formula	space group	system	theory	volume [Å^3/atom]	measured
TiHf2CN2	Imm2	+0.75% biaxial strain in the (001) plane	SevenNet-0 (machine-learned potential)	11.4	-
MnRuAs	P-62m	-1.5% biaxial strain in the (0001) plane	SevenNet-l3i5 (machine-learned potential)	14.7	unstrained MnRuAs (P-62m): volume = 14.76 Å³/atom (diffraction)
RhCuAl4	I422	-	DFT-PBEsol	15.0	-
ordered Ga0.2Al0.8P	I-4m2	-1% biaxial strain in the (001) plane	AM05	20.4	-
BaYAgCuO5	P4mm	+1% biaxial strain in the (001) plane	PET-OMat-S (machine-learned potential)	14.1	-
ordered Zr0.5Ti0.5SSe	P3m1	-3% biaxial strain in the (0001) plane	PBE+D3(BJ)-ATM	20.5	-
Na6CdBr8	Fm-3m	-	r2SCAN+D3(BJ)	26.9	-
B4SbAs2P	P-42m	-	DFT-PBE	14.4	-